Within LDA, a Li$_{Bi}$ center in bismuth oxytelluride (Bi$_2$O$_2$Te) (I4/mmm) (1 of 10 replaced) is found to have a mean density of states in a window of roughly ±0.4 eV centred on E$_F$ of 0.225 states/eV per atom.
TiPd$_7$Cu$_4$(10$\bar{1}$0) surface (P$\bar{3}$m1) (slab thickness = 11.1 Å) was studied in LDA, where its theoretical VBM–CBM gap equals 0.00 eV.
NaMnBi (P4/nmm) was studied in PBE0, where its theoretical max. energy gap near E$_F$ equals 1.795 eV, its theoretical occupied-unoccupied gap equals 1.795 eV and its largest atomic spin magnetic moment equals 4.430 μ_B. In experiments on it, the ordered moment is 4.5 μB (for Mn, give or take 0.1, at 16 K, by neutron diffraction).
Within PBEsol, a (100) film of CoPt2Ni (about 9 Å thick ({110} on the underlying tetragonal axes), with Pd for the outermost Pt) is found to have a mean density of states in a window of roughly ±0.2 eV centred on E$_F$ of 1.411 states/eV per atom, a spin polarisation in the vicinity of the Fermi level of -61.75 % and a largest atomic spin magnetic moment of 2.102 μ_B.
RuFeSi (Cmcm) was studied in r2SCAN, where its mean density of states in a window of roughly ±0.2 eV centred on E$_F$ equals 0.615 states/eV per atom, its spin polarisation in the vicinity of the Fermi level equals -50.97 % and its largest atomic spin magnetic moment equals 2.530 μ_B.
Within r2SCAN, MgHg$_2$Te$_3$(100) surface (Cmc2$_1$) (slab thickness = 20.6 Å) is found to have a γ$_{surf}$ of 0.12 J m⁻².
uranium sesquinitride (U$_2$N$_3$) (P$\bar{3}$m1) was studied in HSE06, where its mean density of states in a window of roughly ±0.2 eV centred on E$_F$ equals 0.279 states/eV per atom, its spin polarisation in the vicinity of the Fermi level equals 100 % and its largest atomic spin magnetic moment equals 1.253 μ_B.
VTa$_2$NbC$_4$(11$\bar{2}$0) surface (R3m) (slab thickness = 6.2 Å) was studied in r²SCAN+SOC (remark: doubtful: it includes the strain energy of another functional's geometry), where its γ$_{surf}$ equals 3.29 J m⁻².
Within HSE06, CaCu$_3$Ir$_4$O$_{12}$ (Im$\bar{3}$) is found to have a mean density of states in a window of roughly ±0.4 eV centred on E$_F$ of 0.330 states/eV per atom.
Within HSE12s, a Vac$_{La}^{0}$ center in LaSc$_2$NO$_2$ (P$\bar{3}$m1) (supercell of 54 atoms) is found to have a mean density of states in a window of roughly ±0.4 eV centred on E$_F$ of 0.189 states/eV per atom.
Within LDA, the (100) surface of Ni2Si (P4/nmm) (15.3 Å film) is found to have an E$_{vac}$ − E$_F$ of 5.00 eV. Measurements on Ni2Si (Pnma) find a work function of 4.94 eV.
Within HISS, a slab model of the (110) surface of MgTiZn$_2$ (approx. thickness 9 Å, Cd instead of the outermost Mg) is found to have a theoretical VBM–CBM gap of 0.00 eV.
Hf$_4$MoPd$_3$(110) surface (P4/mmm) (slab thickness = 4.6 Å) was studied in r2SCAN, where its E$_{vac}$ − E$_F$ equals 3.99 eV.
Within WC, a S$_{N}$ center in GaAlNP (Pmc2$_1$) (1 of 8 replaced) (remark: doubtful: it includes the strain energy of another functional's geometry) is found to have a substitution energy E$_{sub}$ of 0.33 eV.
Within r²SCAN+D3(BJ), Mg$_3$ZnO$_4$(010) surface (Cm) (slab thickness = 8.2 Å) is found to have a γ$_{surf}$ of 1.66 J m⁻².
CsLuTe$_2$(11$\bar{2}$0) surface (P6$_3$/mmc) (slab thickness = 11.0 Å) was studied in HSE06, where its electron affinity χ equals 2.19 eV.
An Al$_{Si}$ center (site 3 of 5) in Sn$_6$GeSi$_5$ (Pm) (1 of 10 replaced) was studied in SG4 (remark: doubtful: it includes the strain energy of another functional's geometry), where its substitution energy E$_{sub}$ equals 0.11 eV.
MnAg$_3$S$_4$(100) surface (I$\bar{4}$2m) (slab thickness = 5.6 Å) was studied in PBEsol, where its total magnetic moment per atom equals 0.25 μB/atom.
Within PBEsol, Hf$_3$CuC(110) surface (Cmcm) (slab thickness = 9.5 Å) is found to have a mean density of states in a window of roughly ±0.2 eV centred on E$_F$ of 0.751 states/eV per atom.
A Pd$_{Ag}$ center in Au$_5$AgGa$_2$ (I4/mcm) (1 of 4 replaced) was studied in optPBE-vdW, where its mean density of states in a window of roughly ±0.4 eV centred on E$_F$ equals 0.274 states/eV per atom.
A Pb$_{Al}$ center in A15 Mo$_3$Al (Pm$\bar{3}$n) (1 of 8 replaced) was studied in LDA (remark: doubtful: it includes the strain energy of another functional's geometry), where its substitution energy E$_{sub}$ equals 2.58 eV.
Ni2GaO4 (I41/amd) was studied in PBEsol, where its mean density of states in a window of roughly ±0.4 eV centred on E$_F$ equals 0.468 states/eV per atom, its spin polarisation in the vicinity of the Fermi level equals 85.96 % and its largest atomic spin magnetic moment equals 1.176 μ_B.
Within r²SCAN+rVV10, Nb$_2$IrCo$_3$(10$\bar{1}$0) surface (P6$_3$/mmc) (slab thickness = 8.2 Å) is found to have a mean density of states in a window of roughly ±0.2 eV centred on E$_F$ of 1.182 states/eV per atom.
Within LDA, Cs$_2$MgSnTe$_4$ (I$\bar{4}$2m) is found to have a theoretical max. energy gap near E$_F$ of 1.083 eV and a theoretical occupied-unoccupied gap of 1.083 eV.
A neutral V vacancy in TiVO3 (R32) (40-atom cell) was studied in HSE06, where its theoretical max. energy gap near E$_F$ equals 0.520 eV, its theoretical occupied-unoccupied gap equals 0.145 eV, its cell spin magnetic moment equals 3 μ_B and its largest atomic spin magnetic moment equals 1.970 μ_B.
Within r²SCAN+rVV10+SOC, a Sr$_{Mo}$ center in molybdenum phosphide (MoP) (P3m1) (1 of 18 replaced) is found to have a mean density of states in a window of roughly ±0.4 eV centred on E$_F$ of 0.400 states/eV per atom.
Within r2SCAN, a neutral Ca vacancy in CaMgIn (Pnma) (24-atom cell, from the pure elements) is found to have a ΔE$_f$ of 2.37 eV.
Within r2SCAN, Sc$_3$CoAl$_3$Sn$_2$(10$\bar{1}$0) surface (P$\bar{6}$2m) (slab thickness = 12.0 Å) is found to have a mean density of states in a window of roughly ±0.2 eV centred on E$_F$ of 0.525 states/eV per atom.
ScRhCu$_2$(100) surface (I4/mmm) (slab thickness = 7.3 Å) was studied in LDA+SOC, where its E$_{vac}$ − E$_F$ equals 4.01 eV.
gadolinium aluminate perovskite(100) surface (slab thickness = 10.6 Å) was studied in r2SCAN, where its γ$_{surf}$ equals 1.66 J m⁻².
An I$_{Te}$ center in Cs$_2$PbTe$_2$ (C2/c) (1 of 12 replaced) was studied in HSE06, where its substitution energy E$_{sub}$ equals -0.27 eV.
Within PBEsol, Li$_8$Te$_3$SeO$_{16}$ (P2) (remark: doubtful) is found to have a hole effective mass (harmonic mean over directions) of 3.954 mₑ.